compound	symmetry	functional	remark	volume [Å³/atom]	observed
orthorhombic Zr₃Co₃ZnHg₂	Amm2	HSE06 hybrid DFT	doubtful	17.6	-
Ta4Re2MoIr	Pmmm	DFT-LDA	-	15.7	-
tetragonal ordered Zr₂Ge₀.₅Si₀.₅	P4/mcc	DFT (PBEsol)	-	19.1	-
monoclinic Ni₂GaP	P2₁/c	r²SCAN+rVV10	-	12.3	-
tetragonal Mg₂CeSi₂	P4/mmm	r2SCAN meta-GGA	doubtful	20.9	volume 20.83 Å³/atom (diffraction)
monoclinic Fe₃CuSb₄Te₄	Pm	PET-OMat-S (machine-learned potential)	not the ground state	29.5	-
trigonal Ni₉Ag₂AuC₃	P3̄m1	DFT (PBEsol)	-	10.8	-
Cs2SeS2	Cmc21	r2SCAN meta-GGA	-	35.8	-
orthorhombic MnPd₄Cu₂Ni₂	Imm2	r2SCAN meta-GGA	-	13.2	-
triclinic Au₃Sn₃Bi₂Sb	P1	MACE-MPA-0 (machine-learned potential)	-	27.2	-
WMoGe2Si2	Amm2	r2SCAN meta-GGA	-	14.2	-
monoclinic Sr₃Au₂Sn₃Pb	Cm	SOGGA	-	28.0	-
orthorhombic ZrIrGa₂	Cmcm	DFT (PBEsol)	-	16.4	-
monoclinic Co₅NiAl₆	P2/m	r2SCAN meta-GGA	-	11.3	-
rhombohedral ScSbSe₃	R3m	PET-OMAD-S+D3(BJ) (machine-learned potential)	-	23.3	-
triclinic ordered Ta₀.₂₅Nb₀.₇₅Ir₂	P1	PET-OMat-S (machine-learned potential)	-	15.6	-
monoclinic TiCr₂MnO₈	Cm	r²SCAN0	-	10.8	-
In5As4Sb	Imm2	PET-OMAD-S (machine-learned potential)	-	29.4	-
monoclinic Pd₅S₂	C2/c	r2SCAN meta-GGA	-	15.2	-
cubic ordered Cs₀.₂₅Li₀.₇₅NbS₃	Im3̄	DFT (PBEsol)	-	19.4	-
rhombohedral LaRhCuZn	R3m	r2SCAN meta-GGA	-	19.6	-
orthorhombic ordered Hf₀.₅Ti₀.₅C	Pmmn	DFT (PBEsol)	-	11.2	-
Ge3SSe5	P31m	PET-MAD-S 1.6+D3(BJ) (machine-learned potential)	-	22.2	-
tetragonal IrWO₄	I4₁md	r2SCAN meta-GGA	-	11.2	-